With HSE06 hybrid DFT, we obtain for the (110) surface of NbCu2Zn3 [P4/mmm] (4.0 Å film) a calculated band gap of 0.00 eV.

With DFT (PBEsol), we obtain for MgSc₅Cu₃Ni₃ [Imm2, #44] a calculated band gap of 0.00 eV.

With HSE12+SOC, we obtain for the (11-20) surface of Ba2PI [R-3m] (9.4 Å film) a calculated band gap of 2.07 eV.

Calculations on Sr₂Pt₂In(100) [C2/c, #15] (9.9 Å thin film) with HSE06 hybrid DFT yield a calculated band gap of 0.00 eV.

Calculations on Hf3PdNiCuAl3 [P-6] with HSE06 hybrid DFT yield a calculated band gap of 0.00 eV.

Calculations on Cd₄ZnSeTe₄(100) [I4̄m2, #119] (4.5 Å thin film) with HSE06 hybrid DFT yield a calculated band gap of 2.57 eV.

With r²SCAN+D3(BJ)-ATM, we obtain for Y₃ScAl₄O₁₂ [Pm, #6] a calculated band gap of 5.20 eV.

Calculations on MnCu₂In(110) [Fm3̄m, #225] (8.6 Å thin film) with HSE06 hybrid DFT yield a calculated band gap of 0.00 eV.

Calculations on Y₂ScRh₃(101) [P4/mmm, #123] (9.4 Å thin film) with WC yield a calculated band gap of 0.00 eV.

Calculations on OsSbTe(010) [P2₁/c, #14] (9.8 Å thin film) with DFT (PBEsol) yield a calculated band gap of 0.00 eV.

With HSE06 hybrid DFT, we obtain for monoclinic Na₃ScF₆(001) (8.1 Å thin film) a calculated band gap of 8.24 eV.

Calculations on the (111) surface of AuCu3-type UPb3 [Pm-3m] (10.9 Å film) with DFT-LDA (remark: not the ground state) yield a calculated band gap of 0.00 eV. Measurements on bulk UPb3 (Pm-3m) find a band gap of 0 eV (a metal, no gap).